## hexagonal Ti2InB (P6_3/mmc, hexagonal)
DFT (PBEsol) results
remark: without LO-TO splitting
top optical phonon: 604 cm-1

## fcc Ag
DFT (PBEsol) results
volume: 16.7 Å³/atom
experiment: volume = 17.06 Å³/atom (diffraction)

## 2H-SnS2 (P-3m1, trigonal)
PBE+D3(BJ) results
lattice constant a: 3.673 Å
lattice constant c: 5.793 Å
density: 4.486 g/cm³
mean distance to the nearest neighbour: 2.586 Å
shortest distance from S to its first shell of neighbours: 2.586 Å
longest distance from S to its first shell of neighbours: 2.586 Å
experiment: a = 3.647, c = 5.899 Å (2H), density = 4.51 g/cm³ (hexagonal)

## MgAgAs-type HfNiSn, under biaxial strain of +1.2% in the (001) plane
DFT (PBEsol) results
lowest optical phonon at the zone centre (negative if imaginary): 163.5 cm⁻¹
mean lattice thermal conductivity at 300 K: 16.61 W/(m K)
lattice thermal conductivity across the c axis at 300 K: 16.06 W/(m K)
lattice thermal conductivity along the c axis at 300 K: 17.70 W/(m K)
mean lattice thermal conductivity at 300 K with a single isotope of each element: 17.27 W/(m K)
experiment: unstrained HfNiSn (F-43m): thermal conductivity = 6.7 W/(m K) (300 K); unstrained HfNiSn (half-Heusler, F-43m): thermal conductivity = 6.7 W/(m K) (298 K); unstrained HfNiSn (half-Heusler, MgAgAs type, F-43m): thermal conductivity = 7 W/(m K) (298 K)

## InGaAlP3 (P3m1), +1.6% uniaxial strain along [0001]
PET-OMAD-S+D3(BJ) (machine-learned potential) results
energy relative to the unstrained cell: 2.263 meV/atom
uniaxial stress, positive in tension: 2.113 GPa

## LiPtAl2 (Fm-3m)
DFT (PBEsol) results
density: 7.728 g/cm³
mean distance to the nearest neighbour: 2.614 Å
lattice constant a: 6.037 Å
mean distance from the Al site to its 8 nearest neighbours: 2.614 Å
experiment: a = 5.991 Å (diffraction)

## tetragonal TaW2 (I4/mmm, tetragonal)
PET-OMAD-S (machine-learned potential) results
shear modulus (Hill average): 94.71 GPa
Young's modulus (Hill average): 252.3 GPa
elastic constant C11: 379.2 GPa
elastic constant C12: 192.1 GPa
elastic constant C13: 189.0 GPa
elastic constant C33: 358.2 GPa

## A15 W3Si (Pm-3n)
PET-OMAD-S (machine-learned potential) results
bulk modulus: 270 GPa

## cubic ordered Ga0.75Al0.25P (P-43m, cubic), at the lattice parameters of Ga3AlAs4
HSE06@PBE results
calculated smallest direct gap: 1.941 eV

## zinc-blende BeSe (F-43m)
SCAN results
calculated smallest direct gap: 5.021 eV
experiment: smallest direct gap = 5.5 eV (zincblende, direct gap at zone centre)

## rhombohedral GeC (R-3m, rhombohedral), uniaxial [0001] strain of +2.4%
DFT (PBEsol) results
mean transverse strain: -0.164 %

## rock-salt NbC (Fm-3m)
DFT (PBEsol) results
volume: 11.0 Å³/atom
experiment: volume = 11.16 Å³/atom (diffraction)

## rocksalt LiI
DFT (PBEsol) results
bulk modulus: 23 GPa
experiment: bulk modulus = 19.16 GPa (rock salt, single crystal, 295 K, adiabatic, ultrasonic pulse)

## tetragonal ordered Cd0.5Hg0.5Se (P-4m2, tetragonal)
DFT (PBEsol) results
density: 6.828 g/cm³
mean distance to the nearest neighbour: 2.644 Å
lattice constant a: 4.331 Å
lattice constant c: 6.105 Å
mean distance from the Hg site to its 4 nearest neighbours: 2.659 Å

## hexagonal AgIn3 (P-6m2, hexagonal)
optB88-vdW results
density of states within about 0.2 eV of the Fermi level: 0.411 states/eV per atom

## Nb2SnC MAX phase (P63/mmc)
DFT (PBEsol) results
phonon-limited resistivity at 300 K: 14.8 μΩ cm
experiment: resistivity = 58 μΩ cm (300 K)

## half-Heusler LuNiSb (F-43m)
DFT-LDA results
volume: 19.0 Å³/atom
experiment: volume = 20.04 Å³/atom (diffraction)

## NaN3 (R-3m), +3% uniaxial strain along [11-20], other dimensions held
WC results
calculated band gap: 4.01 eV

## hexagonal ZnPt (P-6m2, hexagonal), at the lattice parameters of LiPt
DFT (PBEsol) results
calculated band gap: 0.00 eV

## trigonal LaAl2Ge2 (P-3m1, trigonal), uniaxial [0001] strain of -2%
DFT (PBEsol) results
resistivity times mean free path, ρλ (along c): 68.50 10⁻¹⁶ Ω m²
energy relative to the unstrained cell: 2.259 meV/atom
uniaxial stress, positive in tension: -1.782 GPa

## tetragonal Ti3SiCN3 (P4mm, tetragonal)
r2SCAN meta-GGA results
volume: 9.3 Å³/atom

## L12 Pt3Sn (Pm-3m), +2% biaxial strain in the (001) plane
DFT (PBE) results
density of states within about 0.2 eV of the Fermi level: 0.276 states/eV per atom
mean Fermi velocity: 3.368 10⁵ m/s

## zincblende BP (F-43m, cubic), under biaxial strain of -1.2% in the (001) plane
WC results
calculated smallest direct gap: 3.360 eV
experiment: BP (F-43m): smallest direct gap = 4.25 eV (film, photo- and electroreflectance)

## rhombohedral YOF (R-3m, rhombohedral), under 10 GPa
DFT (PBEsol) results
lattice constant a: 3.693 Å
lattice constant c: 18.32 Å
density: 5.707 g/cm³
mean distance to the nearest neighbour: 2.245 Å
shortest distance from O to its first shell of neighbours: 2.200 Å
longest distance from O to its first shell of neighbours: 2.219 Å
experiment: YOF (R-3m) at ambient pressure: a = 3.797, c = 18.89 Å (powder, X-ray diffraction); YOF (rhombohedral, R-3m) at ambient pressure: density = 5.23 g/cm³ (powder, X-ray density, X-ray diffraction)